First-principles data

HfZrTi2S8 (P422, tetragonal) / r²SCAN (remark: doubtful: it includes the strain energy of another functional's geometry) / ΔH_f -1.37 eV/atom
Nb6AsP5 (C2), +3% uniaxial strain along [100] / GGA-PBE / volume per atom 16.5 Å³ per atom
perovskite KNiF3 (Pm-3m), -0.8% biaxial strain in the (001) plane / CHGNet 0.3.0+D3(BJ) (machine-learned potential) / lowest zone-centre optic mode frequency (negative when imaginary) 118.6 cm^-1
BiSbSeTe2 (P2_1/m, monoclinic) / PBE+D3 / volume per atom 31.7 Å³ per atom
PbTaAsO6 (P312, trigonal) / MACE-MPA-0 (machine-learned potential) / lowest zone-centre optic mode frequency (negative when imaginary) 65.74 cm^-1
Pd2Ni2SiGe3 (Pm, monoclinic) / AM05 (remark: doubtful: it includes the strain energy of another functional's geometry) / ΔH_f -0.46 eV/atom
BaCaSn2O6 (Imm2, orthorhombic) / rigid-ion Morse (force field) / lowest zone-centre optic mode frequency (negative when imaginary) -54.18 cm^-1
gahnite (ZnAl2O4), -1.2% equibiaxial strain in (001) / rigid-ion Morse (force field) / volume per atom 9.2 Å³ per atom; vs measured: unstrained ZnAl2O4 (Fd-3m): volume = 9.44 Å³/atom (diffraction)